Benchmark for NaClO3 (P213)

Transverse speed of sound. Calculations give 2.49 km/s with r²SCAN. Measurements give 2.358 km/s (cubic, 298 K, Hill average of single-crystal constants, ultrasonic pulse) and 2.337 km/s (cubic, 298 K, Hill average of single-crystal constants, resonance).

C44. Calculations give 13.2 GPa with r²SCANh, 9.4 GPa with revPBE, 12.2 GPa with BEEF-vdW, 12.3 GPa with PBE0, 11.6 GPa with revPBE+D3, 12.3 GPa with PBE+D3, 13 GPa with HSEsol, 14.6 GPa with LDA, 12.3 GPa with HSE, 11.8 GPa with GGA-PBEsol, 11.1 GPa with GGA-PBE, 13 GPa with optB86b-vdW, 12.8 GPa with r²SCAN and 15.3 GPa with LAK. Experiment gives 12 GPa (single crystal, diffuse X-ray scattering) and 11.8 GPa (cubic, single crystal).

Electronic dielectric constant. Calculations give 2.32 with BLYP, 2.2 with HSE, 2.33 with GGA-PBE, 2.19 with RPBE, 2.26 with HSE06+D3, 2.4 with PBE+D3, 2.42 with GGA-PBEsol, 2.28 with r²SCANh, 2.58 with r²SCAN shifted to the HSE06 gap, 2.35 with revPBE+D3, 2.22 with r²SCAN0, 2.56 with LDA, 2.2 with PBE0 and 2.32 with r²SCAN. Measurements give 2.26 (square of refractive index, labelled sodium D line).

Density. Calculations give 2.53 g/cm³ with r²SCAN, 2.511 g/cm³ with GGA-PBEsol, 2.437 g/cm³ with HSE and 2.34 g/cm³ with GGA-PBE. In the lab it is 2.49 g/cm³ (FeSi type), 2480 kg/m³, or 2.48 g/cm³ (298 K), 2.5 g/cm³ (cubic) and 2.488 g/cm³ (cubic).

Volume. Calculations give 14.18 Å³/atom with rev-vdW-DF2, 14.49 Å³/atom with PBE0, 14.85 Å³/atom with revTPSS, 13.47 Å³/atom with LAK, 14 Å³/atom with rVV10, 13.88 Å³/atom with r²SCANh, 14.5 Å³/atom with HSE, 14.99 Å³/atom with AM05, 13.59 Å³/atom with r²SCAN+rVV10, 13.95 Å³/atom with vdW-DF3-opt2, 12.95 Å³/atom with LDA, 14.23 Å³/atom with GGA-PBEsol, 13.66 Å³/atom with r²SCAN+D3 and 13.98 Å³/atom with r²SCAN. Measurements give 14.18 Å³/atom (diffraction), 14.12 Å³/atom (diffraction) and 14.24 Å³/atom (diffraction).

Lattice constant a. Calculations give 6.539 Å with r²SCAN, 6.503 Å with r²SCAN+D4, 6.629 Å with revPBE+D3, 6.618 Å with PBE0, 6.577 Å with GGA-PBEsol, 6.488 Å with r²SCAN+D3, 6.56 Å with optB86b-vdW, 6.62 Å with HSE, 6.477 Å with r²SCAN+rVV10, 6.585 Å with PBE+D3, 6.543 Å with rVV10, 6.375 Å with LDA, 6.693 Å with AM05 and 6.707 Å with GGA-PBE. Experiment gives 6.578 Å (powder, 305 K, X-ray diffraction) and 6.55 Å (NaClO3 type).

Debye temperature. Calculations give 343 K with r²SCAN. In the lab it is 319.7 K (cubic, 298 K, from elastic constants, Hill average of room-temperature constants, resonance), 237 K (from elastic constants, ClO3 counted as one unit) and 322.3 K (cubic, 298 K, from elastic constants, Hill average of room-temperature constants, ultrasonic pulse).

Longitudinal speed of sound. Calculations give 4.51 km/s with r²SCAN. In the lab it is 4.29 km/s (298 K).

Static dielectric constant. Calculations give 5.77 with GGA-PBE, 4.98 with r²SCAN+rVV10, 4.99 with r²SCAN+D3, 5.09 with r²SCAN, 4.96 with HSE06+D3, 5.464 with GGA-PBEsol, 5.31 with revPBE+D3, 6.63 with revPBE, 5.26 with LDA, 5.37 with PBE0, 5.01 with r²SCANh, 5.03 with r²SCAN+D4, 5.36 with HSE and 5.34 with PBE+D3. Measurements give 5.76 (301 K, unclamped, at 1 kHz), 5.28 (298 K, at 1 kHz) and 5.8 (NaClO3 structure, single crystal, 298 K).

C11. Calculations give 70.4 GPa with LDA, 49.8 GPa with GGA-PBEsol, 39.6 GPa with BLYP, 29.9 GPa with revPBE, 60.4 GPa with vdW-DF3-opt2, 56.7 GPa with rev-vdW-DF2, 42 GPa with revTPSS, 42.8 GPa with GGA-PBE, 47.6 GPa with PBE0, 58.6 GPa with r²SCAN, 48.4 GPa with BEEF-vdW, 47.7 GPa with HSE, 30.4 GPa with RPBE and 59.6 GPa with r²SCANh. Measurements give 49.6 GPa (cubic), 49.9 GPa (single crystal, 293 K, ultrasonic) and 49.2 GPa (cubic, single crystal, 298 K).